{"compound": "TaPt3Se8", "space_group": "C2/m", "system": "+1.6% uniaxial strain along [001]", "method": "r2SCAN+D3(BJ)", "longest Ta–X distance (X = first-shell neighbor) [Å]": 2.606, "mean transverse strain ε_trans [%]": -0.709}
{"compound": "C10H8Br2Cl2N2Pd", "space_group": "P-1", "system": "P = 0.5 GPa", "method": "rVV10", "volume per atom [Å³ per atom]": 13, "observed": "C10H8Br2Cl2N2Pd (P-1) at ambient pressure: volume = 14.00 Å³/atom (150 K, diffraction)"}
{"compound": "Sc4TaCd5", "space_group": "P4/mmm", "method": "PBEsol+SOC", "DOS within ~0.2 eV of EF [states/eV per atom]": 0.962}
{"compound": "Au2In", "space_group": "C2/m", "method": "MACE-MPA-0 (machine-learned potential)", "E_f [eV atom⁻¹]": -0.1}
{"compound": "Co2ZrSi2", "space_group": "I4/mmm", "system": "uniaxially strained by -2% along [100]", "method": "PBEsol", "calculated band gap Eg [eV]": 0.0}
{"compound": "LaAuPb", "space_group": "P6_3mc", "method": "SevenNet-l3i5 (machine-learned potential)", "lowest zone-center optical phonon frequency (negative if imaginary) [cm⁻¹]": 48.27}
{"compound": "Cr3Fe", "space_group": "Cmcm", "system": "biaxial ε∥ = -1.6%, (001) plane", "method": "MVS", "remark": "doubtful: the cells may be in different spin or electronic states, so their differences needn't come from the stated change", "DOS within ~0.2 eV of EF [states/eV per atom]": 0.671}
{"compound": "Ti3Al7", "space_group": "C2/m", "system": "biaxial ε∥ = -1.2%, (001) plane", "method": "r2SCAN", "volume per atom [Å³ per atom]": 15}
{"compound": "LuOF", "space_group": "R-3m", "system": "in the unit cell of TbOF", "method": "HSE06", "calculated direct gap Eg,dir [eV]": 6.667}
{"compound": "Y4SnPTe2", "space_group": "Imma", "system": "C2/m order with 62% unlike pairs", "method": "HSEsol", "calculated band gap Eg [eV]": 0.0}
{"compound": "Mn2PtNi6", "space_group": "C2/m", "method": "MS1", "remark": "doubtful: it includes the strain energy of another functional's geometry", "E_f [eV atom⁻¹]": -0.2}
{"compound": "MgSbTe2Cl", "space_group": "C2/m", "method": "r2SCAN", "ρ [g/cm^3]": 4.650, "average nearest-neighbor distance ⟨dNN⟩ [Å]": 2.779, "a [Å]": 14.43, "b-axis lattice constant [Å]": 4.077, "unit-cell parameter c [Å]": 10.67, "angle between the a and c axes of the conventional cell [degrees]": 96.12}
{"compound": "Ca4Ir2RuPtN4", "space_group": "Fmmm", "method": "r2SCAN", "calculated band gap Eg [eV]": 0.0}
{"compound": "SnInO4", "space_group": "I-4m2", "system": "biaxial ε∥ = -2.4%, (110) plane", "method": "r2SCAN", "relative change in the (110) interplanar spacing [%]": 3.282}
{"compound": "HgN2", "space_group": "C2/m", "system": "at 2 GPa", "method": "LDA", "calculated band gap Eg [eV]": 0.0}
{"compound": "TiPdAu", "space_group": "I4mm", "system": "uniaxially strained by -2% along [110]", "method": "SOGGA", "calculated band gap Eg [eV]": 0.0}
{"compound": "Pb5S2SeTe2", "space_group": "I4mm", "method": "PBEsol", "calculated direct gap Eg,dir [eV]": 0.408}
{"compound": "C22F14", "space_group": "C2/m", "method": "DD-r2SCANH", "calculated band gap Eg [eV]": 4.2, "observed": "C22F14 (P21/c): optical gap = 1.78 eV (film, spectroscopic ellipsometry)"}
{"compound": "Y2PbSi", "space_group": "Amm2", "method": "MS1", "volume per atom [Å³ per atom]": 25}
{"compound": "B2 RhGa", "method": "PBEsol", "DOS within ~0.2 eV of EF [states/eV per atom]": 0.422, "mean Fermi velocity ⟨vF⟩ [10⁵ m/s]": 4.414}
{"compound": "Pb2HgSTe2", "space_group": "I4/mmm", "method": "SevenNet-0 (machine-learned potential)", "lowest zone-center optical phonon frequency (negative if imaginary) [cm⁻¹]": -73.65}
{"compound": "C10H10O4Te2", "space_group": "P-1", "method": "GW (G0W0@r2SCAN)", "calculated band gap Eg [eV]": 4.7}
{"compound": "cubic Mn3Ga", "space_group": "Fm-3m", "system": "at 3 GPa", "method": "r2SCAN", "remark": "doubtful: the cell isn't fully relaxed", "calculated band gap Eg [eV]": 0.0, "observed": "Mn3Ga (tetragonal DO22, I4/mmm) at ambient pressure: band gap = 0 eV (a metal, no gap)"}
{"compound": "CdB2O4", "space_group": "I4/m", "method": "HSE06", "calculated band gap Eg [eV]": 4.3}